{"formula": "Cs₂PbSnBr₆", "sg": "P4/mmm", "xc": "PBE", "volume [Å³ per atom]": 42.4}
{"formula": "Ta2O5", "sg": "Cmmm", "case": "-1% uniaxial strain along [010]", "measured": "unstrained Ta2O5 (Pmmm): volume = 12.73 Å³/atom (diffraction)", "xc": "PET-OMAD-S (machine-learned potential)", "volume [Å³ per atom]": 13.7}
{"formula": "Y3GaC", "sg": "Pm-3m", "xc": "PET-MAD-S 1.6 (machine-learned potential)", "volume [Å³ per atom]": 22.8}
{"formula": "TiNbSi₂", "sg": "Cmmm", "case": "under biaxial strain of +2.4% in the (001) plane", "xc": "LAK", "volume [Å³ per atom]": 16.0}
{"formula": "Ge5SiN8", "sg": "I-4", "case": "+3% biaxial strain in the (001) plane", "xc": "MACE-MPA-0+D3(BJ) (machine-learned potential)", "volume [Å³ per atom]": 11.5}
{"formula": "V2WMoTe8", "sg": "Pmm2", "case": "+0.75% biaxial strain in the (010) plane", "xc": "rev-vdW-DF2", "volume [Å³ per atom]": 25.2}
{"formula": "In₂GaAl₂P₅", "sg": "Cm", "case": "under biaxial strain of -3% in the (001) plane", "xc": "MACE-MPA-0 (machine-learned potential)", "volume [Å³ per atom]": 22.3}
{"formula": "SnSeTe", "sg": "P6₃mc", "case": "under an applied pressure of 0.5 GPa", "xc": "PBE+D3(BJ)", "volume [Å³ per atom]": 26.9}
{"formula": "YHf2V", "sg": "Pmm2", "xc": "PET-OMat-S (machine-learned potential)", "volume [Å³ per atom]": 22.4}
{"formula": "In₂Ga₃NAs₄", "sg": "R3m", "xc": "PBEsol", "volume [Å³ per atom]": 22.2}
{"formula": "PbSi₅Ge₄C₂", "sg": "Cm", "case": "under biaxial strain of +0.5% in the (001) plane", "xc": "PET-OMat-S (machine-learned potential)", "volume [Å³ per atom]": 19.2}
{"formula": "Ga₃AlP₂As₂", "sg": "Cm", "xc": "PBE", "volume [Å³ per atom]": 22.6}
{"formula": "Na₄Br₃Cl", "sg": "Pm3̄m", "case": "under biaxial strain of +1% in the (001) plane", "xc": "MACE-MPA-0 (machine-learned potential)", "volume [Å³ per atom]": 27.0}
{"formula": "β-MnO2", "sg": "P42/mnm", "case": "+2.4% biaxial strain in the (001) plane", "measured": "unstrained MnO2 (P42/mnm): volume = 9.25 Å³/atom (diffraction)", "xc": "MACE-MPA-0 (machine-learned potential)", "volume [Å³ per atom]": 10.1}
{"formula": "PtPdNi₂Si₄", "sg": "Pm", "xc": "PBE", "volume [Å³ per atom]": 13.8}
{"formula": "magnesium germanium nitride", "sg": "P3m1", "xc": "PET-MAD-S 1.6 (machine-learned potential)", "volume [Å³ per atom]": 12.0}
{"formula": "hexagonal tungsten mononitride", "sg": "P6̄m2", "measured": "volume = 10.23 Å³/atom (diffraction)", "xc": "SevenNet-0 (machine-learned potential)", "volume [Å³ per atom]": 10.4}
{"formula": "In₃Ga₃WO₁₂", "sg": "R3", "case": "under biaxial strain of +2% in the (0001) plane", "xc": "r2SCAN+rVV10", "volume [Å³ per atom]": 11.5}
{"formula": "HfNb₃S₈", "sg": "Cmmm", "xc": "PBEsol", "volume [Å³ per atom]": 20.3}
{"formula": "PZT 50/50", "sg": "P4/mmm", "xc": "MACE-MPA-0 (machine-learned potential)", "volume [Å³ per atom]": 13.7}
{"formula": "germanium telluride", "sg": "P6₃/mmc", "measured": "GeTe (Fm-3m): volume = 26.81 Å³/atom (diffraction)", "xc": "CHGNet 0.3.0 (machine-learned potential)", "volume [Å³ per atom]": 27.3}
{"formula": "B₆N₅P", "sg": "R32", "case": "under an applied pressure of 4 GPa", "xc": "GFN1-xTB (tight binding)", "volume [Å³ per atom]": 9.1}
{"formula": "B2 RuAl", "sg": "Pm-3m", "case": "+2% biaxial strain in the (001) plane", "measured": "unstrained RuAl (Pm-3m): volume = 13.39 Å³/atom (diffraction)", "xc": "PBEsol", "volume [Å³ per atom]": 13.5}
{"formula": "HfNb₅N₆", "sg": "Cmmm", "xc": "r²SCAN", "volume [Å³ per atom]": 10.9}